Computed values

When AsMn (P63/mmc) is measured, the ordered moment is 3.3 μB (for Mn, at 4 K, by neutron diffraction) and the ordered moment is 0.23 μB (NiAs type, for As, antiparallel to Mn moment, ferromagnetic state, neutron diffraction). When alpha-AsMn is calculated with PBEsol, the spin contribution to the Mn magnetic moment is 2.37 μB and the spin contribution to the As magnetic moment is 0.08 μB.

As measured, GeMnRu2 (Fm-3m) has an ordered moment of 3.8 μB (for Mn, neutron diffraction). When Heusler GeMnRu<sub>2</sub> is calculated with r2SCANh, the spin contribution to the Mn magnetic moment is 3.64 μB.

Experiment gives MnO3Ti (R-3) an ordered moment of 4.6 μB (for Mn, neutron diffraction). We ran PBEsol with its own U and V on pyrophanite (MnO<sub>3</sub>Ti) (DFT+U geometry obtained with the r2SCAN functional) and found that its spin contribution to the Mn magnetic moment is 4.18 μB.

When cubic Cs<sub>2</sub>F<sub>6</sub>KMn is calculated with revPBE+D3, the spin contribution to the Mn magnetic moment is 3.19 μB.

We ran optB88-vdW on GeMnP<sub>2</sub> (I-42d) and found that its spin contribution to the Mn magnetic moment is 3.41 μB.

In the lab, CsMnBr3 (P63/mmc) shows an ordered moment of 3.5 μB (CsNiCl3 type, for Mn, 4.5 K). We ran vdW-DF2 on CsMnBr3 (P63/mmc) and found that its spin contribution to the Mn magnetic moment is 4.40 μB.

We ran PBEsol on alpha-MnMoO<sub>4</sub> and found that its spin contribution to the Mn magnetic moment is 3.83 μB.

We ran r2SCAN0 on 2-MnP<sub>4</sub> (P-1) and found that its spin contribution to the Mn magnetic moment is 0.00 μB.